Calculated properties

* Ge3Sn2Se2Te3 (I4mm), under 2 GPa pressure: DFT (PBE) cell volume per atom 27.2 Å³ per atom
* Ti-Zn compound TiZn2 (P6_3/mmc), [11-20] axis strained uniaxially by -1%: DFT (PBE) cell volume per atom 15.1 Å³ per atom; vs experiment: unstrained TiZn2 (P63/mmc): volume 15.19 Å³/atom (diffraction)
* strontium calcium titanium oxide SrCaTi2O6 (P4/mmm): PW91 calculated smallest direct gap 1.908 eV
* yttrium niobium oxide YNbO4 (P-4m2): DFT-LDA (remark: doubtful) electron effective mass 0.60 m_0
* aluminum lead vanadium oxide AlPb2VO6 (Amm2): PET-MAD-S 1.6 (machine-learned potential) arithmetic mean of the Voigt and Reuss shear moduli 57.02 GPa, Hill Young's modulus E_H 145.8 GPa, Poisson's ratio from the Hill-averaged bulk and shear moduli 0.278, polycrystalline P-wave velocity 4.730 km s⁻¹, speed of sound (shear waves, polycrystal) 2.621 km s⁻¹, Debye temperature (elastic) 382.1 K
* SnGeO2 (Cmc2_1), under 4 GPa pressure: DFT-LDA cell volume per atom 14.1 Å³ per atom
* palladium gold germanide PdAuGe2 (Pmn2_1): PET-OMat-S (machine-learned potential) (remark: without LO-TO splitting) highest phonon wavenumber at q = 0 (without LO–TO splitting) 196 cm⁻¹
* SnGeO4 (Pnc2): GW (G0W0@PBEsol) calculated E_g 3.01 eV
* Ta-Cu compound TaCu (Pm-3m): revPBE energy relative to the P63/mmc phase -409.1 meV per atom
* W6PtPd (P4/mmm): DFT (PBE) electronic density of states near the Fermi level (within about 0.2 eV) 0.806 states/eV per atom
* PbGeO2 (Pnma), lattice parameters set to CdGeO2 values: DFT-LDA calculated smallest direct gap 1.202 eV
* Fe-Co compound Fe3Co2 (I4/mmm), (001) plane strained biaxially by +2.25%: PET-OMat-S (machine-learned potential) cell volume per atom 11.7 Å³ per atom
* Si (Ia-3): r2SCAN meta-GGA (remark: doubtful) arithmetic mean of the Voigt and Reuss shear moduli 76.54 GPa, Hill Young's modulus E_H 180.0 GPa, Poisson's ratio from the Hill-averaged bulk and shear moduli 0.176, Vickers hardness predicted by an empirical model 11.56 GPa, polycrystalline P-wave velocity 8.756 km s⁻¹, speed of sound (shear waves, polycrystal) 5.490 km s⁻¹; vs experiment: Si (Fd-3m): shear modulus 64.5 GPa, Young's modulus 161 GPa (polycrystal), Poisson's ratio 0.23 (substrate, approximate), longitudinal speed of sound 9.2 km/s, transverse speed of sound 5.34 km/s; Si (diamond, Fd-3m): Knoop hardness 1150 kgf/mm² (300 K)
* tantalum niobium tungsten carbide TaNbWC3 (Imm2): MACE-MPA-0 (machine-learned potential) heat of formation -0.34 eV/atom
* delafossite CoPtO2: DFT (PBE) (remark: doubtful) electronic density of states near the Fermi level (within about 0.2 eV) 0.172 states/eV per atom, avg. Fermi velocity v_F 6.018 10⁵ m/s
* hexagonal BiNa3 (P6_3/mmc): DFT (PBEsol) D_calc 3.776 g/cm3, ⟨d_NN⟩ 3.164 Å, cell parameter a 5.414 Å, length of lattice vector c 9.630 Å, ⟨d⟩ from the Bi site to its 11 NNs 3.353 Å; vs experiment: density 3.7 g/cm³ (hexagonal, calculated density), a = 5.45, c = 9.66 Å (Na3As type)
* Mn-Co-Sn compound Mn3Co3Sn2 (P4mm): r2SCAN meta-GGA (remark: not the ground state) electronic density of states near the Fermi level (within about 0.2 eV) 0.731 states/eV per atom, spin polarisation of the electronic states near the Fermi level -46.26 %, highest spin moment of any atom 3.194 μB
* LuYO3 (P3m1), +2% biaxial strain in the (0001) plane, other dimensions held: DFT (PBEsol) elastic strain energy 12.42 meV per atom, avg. in-plane stress (+ = tension) 7.806 GPa
* WN (Fm-3m): rSCAN (remark: doubtful: it includes the strain energy of another functional's geometry) energy relative to wurtzite 416.4 meV per atom
* yttrium gallium nitride Y7GaN8 (P-6m2): HSE06 hybrid DFT calculated smallest direct gap 2.074 eV
* tungsten molybdenum selenide W3MoSe8 (P-6m2), [11-20] axis strained uniaxially by +3%: DFT-LDA orientationally averaged effective hole mass (harmonic average) 0.871 m_0
* rock-salt LiCl, (111) plane strained biaxially by +1%: DFT-LDA average high-frequency dielectric constant 3.167, long-wavelength refractive index n_∞ averaged over polarisation directions 1.780, double refraction (n_e − n_o) -0.003; vs experiment: unstrained LiCl (Fm-3m): refractive index 1.662 (at 589.3 nm, immersion method); unstrained LiCl (rocksalt, Fm-3m): electronic permittivity 2.7 (long-wavelength electronic)
* scandium indium nitride ScInN2 (P3m1): GW (G0W0@PBE) calculated smallest direct gap 2.043 eV
* cobalt tin telluride Co3Sn2Te2 (R-3m): SevenNet-0 (machine-learned potential) arithmetic mean of the Voigt and Reuss shear moduli 38.88 GPa, Hill Young's modulus E_H 105.0 GPa, elastic stiffness constant C11 167.6 GPa, elastic stiffness constant C12 94.37 GPa, elastic stiffness constant C13 96.44 GPa, elastic stiffness constant C33 142.7 GPa